Simulation summary

| Formula | Space group | Theory | Result | lab value |
|---|---|---|---|---|
| diaspore-type gallium oxyhydroxide | - | DFT-r2SCAN | energy of formation -1.72 eV/atom | formation enthalpy -1.827 eV/atom (powder, from solubility measurements and heat-capacity entropy) |
| tetragonal Ti₂RuO₆ | P4₂/mnm | DFT-r2SCAN | bulk modulus 242 GPa | - |
| double perovskite Cs₂LiLuCl₆ | - | DFT-r2SCAN | energy of formation -2.44 eV/atom | - |
| monoclinic Sc₄Hf₉S₂₄ | C2/m | r²SCAN+rVV10 | net moment 0.00 μB/atom | - |